DFT results

formula & space group & system & method & remark & result & experimental value \\
\hline
Ba2SnPbO6 & I4/m, #87 & (100) facet, 5.9 Å thick film & PBEsol & - & E_vac − E_VBM 5.36 eV & - \\
Sn2GeSiO8 & Cmm2, #35 & antimony-for-tin substitution (site 2 of 2), substitution level 1/4 & PBE & doubtful & ΔE_sub 1.58 eV & - \\
Ag2Ni3Sn2 & C2/m, #12 & - & PBE & - & N(E) within ~0.2 eV of E_F 0.635 states/eV per atom & - \\
BiSb & R3m, #160 & (11-20) facet, 11.1 Å thick film & LAK & - & computed direct gap E_g,dir 0.259 eV & - \\
Hf3ZrSe8 & P-3m1, #164 & nanosheet, 2 monolayers & HSE06@PBE & - & EA 4.74 eV & - \\
hcp Cd & - & (0001) facet, 10.6 Å thick film & SCAN & doubtful: the k-mesh, or the interpolation on it, may be too coarse & N(E) within ~0.2 eV of E_F 0.223 states/eV per atom & - \\
Ta2WCN2 & Amm2 & (010) surface, 13.2 Å film & r2SCAN & - & work function 4.28 eV & - \\
Bi2Sb2Se3Te3 & C2/m, #12 & - & PBEsol & - & lowest optical-branch frequency at the BZ center (negative for an imaginary mode) 32.27 cm-1 & - \\
AuCuSn2 & P-3m1 & - & PET-MAD-S 1.6 (machine-learned potential) & without LO-TO splitting & highest phonon wavenumber at q = 0 (without LO–TO splitting) 204 cm-1 & - \\
FeB-type TiSi & Pnma & (100) surface, 12.9 Å film & PBEsol & - & N(E) within ~0.2 eV of E_F 0.531 states/eV per atom & - \\
Cu2TlTe2 & I4/mmm, #139 & cadmium-for-copper substitution, substitution level 1/10 & MACE-MPA-0 (machine-learned potential) & - & ΔE_sub -0.20 eV & - \\
Ta2CN & Pmma & H substituting for N, 1 in 8 & RPBE & - & N(E) within ~0.4 eV of E_F 0.474 states/eV per atom & - \\
Ni3Al2Sb2 & Cm, #8 & (010) facet, 9.8 Å thick film & r2SCAN & - & N(E) within ~0.2 eV of E_F 0.486 states/eV per atom & - \\
WMoSe3Te & C2/m & sheet, 2 layers & r2SCAN+D3(BJ) & - & computed band gap E_g 1.06 eV & - \\
PbBr2 & - & antimony-for-lead substitution in a sheet, x_Sb = 6.25% & PBE & - & E_vac − E_VBM 4.50 eV & - \\
Al5GaN6 & P31m, #157 & neutral nitrogen vacancy (site 3 of 3), 36 atoms per supercell, pure elements as reference & PBEsol & - & formation energy E_f 5.47 eV & - \\
cubic double perovskite Ba2AgO6I & - & tellurium-for-iodine substitution, substitution level 1/4 & SevenNet-l3i5 (machine-learned potential) & - & ΔE_sub -1.93 eV & - \\
HfSn3S8 & Cm, #8 & antimony-for-tin substitution (site 3 of 3), substitution level 1/6 & r2SCAN+D3(BJ) & doubtful: the moment doesn't fit the electron count, so bands are partly filled on this k-mesh & cell spin magnetic moment 0.556 Bohr magnetons; highest spin magnetic moment among all atomic sites 0.087 Bohr magnetons & - \\
CdZrS3 & R-3c, #167 & - & SCAN & - & volume 22.5 Å3/atom & - \\
CdPb & R-3m, #166 & (11-20) facet, 8.5 Å thick film & PBEsol & - & N(E) within ~0.2 eV of E_F 0.557 states/eV per atom & - \\
InGaPSb & P3m1, #156 & (11-20) facet, 8.4 Å thick film & HSE06 & - & E_vac − E_VBM 5.34 eV & - \\
Sn3SSe2 & P-3m1 & (10-10) surface, 7.2 Å film & MACE-MPA-0 (machine-learned potential) & - & surface energy σ 0.21 J/m^2 & - \\
W2Cr5 & C2/m & (110) surface, 12.0 Å film & optB88-vdW & doubtful & N(E) within ~0.2 eV of E_F 0.952 states/eV per atom & - \\
orthorhombic MgGeN2 & Pna21 & - & HSE06@PBE & - & computed band gap E_g 4.09 eV & MgGeN2 (Pna21): band gap 4.28 eV (film, optical transmittance) \\